{"formula": "CsNaZn2Sb2", "sg": "P-3m1", "xc": "vdW-DF3-opt2", "energy of formation [eV/atom]": -0.38}
{"formula": "IrAgCu2", "sg": "P4/mmm", "xc": "r2SCAN", "energy of formation [eV/atom]": 0.17}
{"formula": "Si2GeSn", "sg": "Pmm2", "xc": "LDA", "theoretical band gap [eV]": 0.00}
{"formula": "SrCuSeF", "sg": "P4/nmm", "case": "[110] axis strained by +2%, remaining dimensions unchanged", "xc": "r2SCAN", "energy relative to the unstrained cell [meV/atom]": 2.211, "uniaxial stress, positive in tension [GPa]": 1.902}
{"formula": "LuZnAl", "sg": "Imma", "xc": "r2SCAN", "energy of formation [eV/atom]": -0.47}
{"formula": "Ba2RuCuN", "sg": "P4/mmm", "xc": "PBEsol", "lattice constant a [Å]": 5.618, "lattice constant c [Å]": 3.758, "density [g/cm³]": 6.346, "mean distance to the nearest neighbour [Å]": 2.551}
{"formula": "SnGe5", "sg": "Imm2", "xc": "LDA", "lowest optical phonon at the zone centre (negative if imaginary) [cm⁻¹]": 65.53}
{"formula": "Sr2Lu2Cu2Se3S3", "sg": "Cm", "xc": "PET-OMAD-S (machine-learned potential)", "shear modulus (Hill average) [GPa]": 31.78, "Young's modulus (Hill average) [GPa]": 79.89, "highest zone-centre vibration of the computed cell [cm⁻¹]": 286.2, "energy of mixing from SrLuCuSe3 and SrLuCuS3 in the Cmcm structure [meV/atom]": 0.340, "Poisson's ratio (Hill average)": 0.257, "longitudinal speed of sound in a polycrystal [km/s]": 3.936}
{"formula": "Mg4Ag3In", "sg": "P4/mmm", "xc": "LDA", "density of states within about 0.2 eV of the Fermi level [states/eV per atom]": 0.273}
{"formula": "ordered Mg0.25Hg0.25Zn0.5Se", "sg": "P-4m2", "xc": "PBEsol+D3(BJ)", "volume [Å³/atom]": 24.1}
{"formula": "tetradymite-type Bi2Te2Se", "sg": "R-3m", "case": "-3% uniaxial strain along [1-100]", "xc": "LDA", "remark": "without LO-TO splitting", "top optical phonon [cm-1]": 154, "experimental value": "unstrained Bi2Te2Se (R-3m): highest zone-centre phonon = 154.7 cm⁻¹ (4 K, Raman scattering)"}
{"formula": "ordered ZnS0.25Se0.25Te0.5", "sg": "P-42m", "xc": "PBEsol", "energy of formation [eV/atom]": -0.53}
{"formula": "SiSeH2", "sg": "Cm", "case": "keeping the SiSH2 lattice", "xc": "r2SCAN+rVV10", "remark": "without LO-TO splitting", "top optical phonon [cm-1]": 4363}
{"formula": "Si", "sg": "C2/m", "case": "biaxially strained by +1.5% in the (001) plane", "xc": "SCC-DFTB (tight binding)", "energy relative to the unstrained cell [meV/atom]": 4.866, "mean in-plane stress, positive in tension [GPa]": 2.419}
{"formula": "ordered Sr2ZnSb0.5As0.5Bi", "sg": "Cm", "xc": "N12", "volume [Å³/atom]": 31.5}
{"formula": "Ga5AlP2As4", "sg": "R3", "case": "+3.6% [1-100] uniaxial strain", "xc": "HSE06", "lowest optical phonon at the zone centre (negative if imaginary) [cm⁻¹]": 67.94}
{"formula": "sphalerite ZnTe", "case": "under an applied pressure of 6 GPa", "xc": "AFQMC", "bulk modulus [GPa]": 78, "experimental value": "ZnTe (F-43m) at ambient pressure: bulk modulus = 50.9 GPa"}
{"formula": "TiNbGe", "sg": "Pmm2", "xc": "PBEsol", "lowest optical phonon at the zone centre (negative if imaginary) [cm⁻¹]": 95.64, "electron-phonon coupling constant λ": 0.274, "electrons' mean free path at 300 K [nm]": 6.656}
{"formula": "Sc2SnSe", "sg": "R-3m", "xc": "PET-OMat-S (machine-learned potential)", "remark": "without LO-TO splitting", "top optical phonon [cm-1]": 262}
{"formula": "Pt4AgTiCu4", "sg": "Pmmm", "case": "biaxially strained by -4.5% in the (100) plane", "xc": "EAM (force field)", "remark": "doubtful: it relaxed to a cell whose proportions differ from the given one's by over 8%", "energy relative to the unstrained cell [meV/atom]": 41.24, "mean in-plane stress, positive in tension [GPa]": -10.29}
{"formula": "ordered PbSnSeTe0.5S0.5", "sg": "Cm", "xc": "vdW-DF2", "remark": "doubtful", "mean electron mass [m_e]": 0.19}
{"formula": "wurtzite ZnO", "case": "+4.5% [0001]/[1-100] shear strain", "xc": "SCAN+rVV10", "energy relative to the unstrained cell [meV/atom]": 2.448, "shear stress [GPa]": 1.628}
{"formula": "Ag2HgGeSe3Te", "sg": "Cm", "case": "under an applied pressure of 4 GPa", "xc": "r2SCAN", "longest distance from Ag to its first shell of neighbours [Å]": 2.820, "change in volume [%]": -9.163}
{"formula": "Sr4As", "sg": "Pm-3m", "xc": "SevenNet-0 (machine-learned potential)", "energy of formation [eV/atom]": -0.58}